Simulation summary

[DFT (PBE)] WC-type NbN in P-6m2, (11-20) surface, 13.3 Å film: work function = 4.05 eV; vs lab value: NbN (phase not stated): work function 3.92 eV
[r2SCAN meta-GGA] half-Heusler LuNiSb in F-43m, (110) surface, 10.9 Å film: work function = 3.71 eV
[r2SCAN meta-GGA] Au, (001) film, about 12 Å thick, with Nb for the outermost Au: work function = 4.58 eV
[DFT (PBEsol)] (010) HfTiNbN₃ surface in #44, 8.7 Å thick layer: work function = 2.78 eV
[rev-vdW-DF2] HfTaTe4 in P2/m, sheet, 3 layers: work function = 4.71 eV
[DFT-LDA] Co in Fm-3m, (111) surface, 8.1 Å film: work function = 5.35 eV; vs lab value: Co (fcc, Fm-3m): work function 5 eV
[DFT (PBEsol)] (112̄0) YAuZn₄ surface in #191, 6.6 Å thick layer: work function = 3.45 eV
[DFT-LDA] (100) NiAl₅ surface in #12, 6.7 Å thick layer: work function = 4.21 eV
[WC] V₂F₃Br₃, 2D sheet (remark: doubtful): work function = 5.77 eV
[r2SCAN meta-GGA] (100) MnFeCo surface in #107, 4.2 Å thick layer: work function = 3.68 eV
[rSCAN] HfZrSe₂Te₂, 2D sheet: work function = 4.94 eV
[DFT (PBEsol)] (100) WGeSi surface in #107, 6.5 Å thick layer: work function = 4.94 eV
[DFT (PBEsol)] (110) RuPdZnPb surface in #99, 11.4 Å thick layer: work function = 4.47 eV
[DFT (PBE)] V2AlC MAX phase in P63/mmc, (10-10) surface, 12.6 Å film: work function = 3.86 eV
[DFT (PBE)] (001) Ni₂Cu₂Al₃ surface in #12, 5.9 Å thick layer: work function = 4.35 eV
[DFT (PBE)] (110) LiTiO₂ surface in #123, 4.2 Å thick layer: work function = 2.15 eV
[DFT (PBEsol)] (100) FeB-type titanium monosilicide surface in #62, 9.7 Å thick layer: work function = 3.02 eV
[DFT (PBE)] (101̄0) ε-tantalum(III) nitride surface in #189, 15.1 Å thick layer: work function = 3.86 eV; vs lab value: TaN (phase not stated): work function 4.3 eV (film, approximate, gate metal)
[DFT (PBEsol)] tantalum disulphide, 2D sheet: work function = 5.17 eV
[PBE+D3(BJ)] HfZrS2Te2 in Pm, sheet, 1 layer (remark: doubtful): work function = 4.76 eV
[DFT (PBE)] (0001) hcp elemental ruthenium surface, 10.6 Å thick layer: work function = 4.97 eV; vs lab value: work function 5.4 eV ((0001) face)
[revPBE] SnGe₂Bi₃Sb₃Se₁₂, 2D sheet: work function = 5.31 eV
[DFT (PBE)] (110) ordered K₀.₅Na₀.₅Au surface in #123, 5.3 Å thick layer: work function = 2.85 eV
[r2SCAN meta-GGA] (001) Ni₃Sn₄ surface in #12, 15.3 Å thick layer: work function = 4.39 eV